Calculated properties

Q: What does BEEF-vdW give for ScCu2Si2 in I4/mmm?
A: The net moment is 0.00 μB/atom.

Task: estimate the r²SCAN+U result for K3FeO4 in Fmm2.
Answer: net moment 0.00 μB/atom

Q: What does r2SCAN meta-GGA give for Ba5Ta2O10 in Pm?
A: The net moment is 0.00 μB/atom.

Task: estimate the r²SCAN+rVV10 result for ScAu4 in I4/m.
Answer: net moment 0.00 μB/atom

Q: What does r2SCAN meta-GGA give for Sr2Cu2O5 in Pmmm?
A: The net moment is 0.00 μB/atom.

Task: estimate the r2SCAN meta-GGA result for Ru2B in P63/mmc.
Answer: net moment 0.00 μB/atom

Q: What does GGA-PBE give for Al in Fm-3m?
A: The net moment is 0.00 μB/atom.

Q: What does r²SCAN+D4 give for Ga2SeS in P-3m1?
A: The net moment is 0.00 μB/atom.

Task: estimate the r²SCAN+D4 result for AgSe in C2/m.
Answer: net moment 0.00 μB/atom

Q: What does optB86b-vdW give for Y3Te2Se2 in R-3m?
A: The net moment is 0.00 μB/atom.

Task: estimate the r2SCAN meta-GGA result for ScCu2P2 in P-3m1.
Answer: net moment 0.00 μB/atom

Task: estimate the DFT-LDA result for Na5C2H3Cl5 in P2/m.
Answer: net moment 0.00 μB/atom

Task: estimate the r2SCAN meta-GGA result for NaLiF2 in R-3m.
Answer: net moment 0.00 μB/atom

Q: What does r2SCAN meta-GGA give for AuInO2 in P63/mmc?
A: The net moment is 0.00 μB/atom.

Task: estimate the r²SCAN+rVV10 result for Lu2HgS4 in Fd-3m.
Answer: net moment 0.00 μB/atom

Q: What does r2SCAN meta-GGA give for PdPtAg in Imm2?
A: The net moment is 0.00 μB/atom.

Task: estimate the GGA-PBE result for RbRh2BiSb in I4mm.
Answer: net moment 0.00 μB/atom

Task: estimate the r²SCAN+rVV10 result for KSi2H in P3m1.
Answer: net moment 0.00 μB/atom

Q: What does r2SCAN meta-GGA give for Na7Lu8PdS16 in Cm?
A: The net moment is 0.00 μB/atom.

Q: What does r2SCAN meta-GGA give for MgRh3Te6 in P-31c?
A: The net moment is 0.00 μB/atom.

Task: estimate the r2SCAN meta-GGA result for CaAl2ThO6 in Pmn21.
Answer: net moment 0.00 μB/atom

Task: estimate the r2SCAN meta-GGA result for delafossite CuScO2 in R-3m.
Answer: net moment 0.00 μB/atom

Q: What does r²SCAN+rVV10 give for CsBaInTe3 in Cmcm?
A: The net moment is 0.00 μB/atom.

Q: What does r²SCAN+rVV10 give for RbCu2Br3 in Cmcm?
A: The net moment is 0.00 μB/atom.

Q: What does r2SCAN meta-GGA give for Li2ZnCl4 in I-42m?
A: The net moment is 0.00 μB/atom.

Task: estimate the HSE06 hybrid DFT result for ScGeO2N in P63/mmc.
Answer: net moment 0.00 μB/atom

Task: estimate the r2SCAN meta-GGA result for YPd in Cmcm.
Answer: net moment 0.00 μB/atom

Q: What does r2SCAN meta-GGA give for Ir2PdPt2 in I4/mmm?
A: The net moment is 0.00 μB/atom.

Task: estimate the r2SCAN meta-GGA result for YFeCoSi2 in I-4m2.
Answer: net moment 0.04 μB/atom

Task: estimate the r2SCAN meta-GGA result for ScOsGe in P-62m.
Answer: net moment 0.00 μB/atom

Q: What does r2SCAN meta-GGA give for Cs2CaF4 in I4/mmm?
A: The net moment is 0.00 μB/atom.

In experiments on SrCoO3 (Pm-3m), the saturation moment per atom is 0.5 μB (cubic perovskite).
Q: What does r²SCAN+U give for cubic perovskite SrCoO3 in Pm-3m?
A: The net moment is 0.58 μB/atom.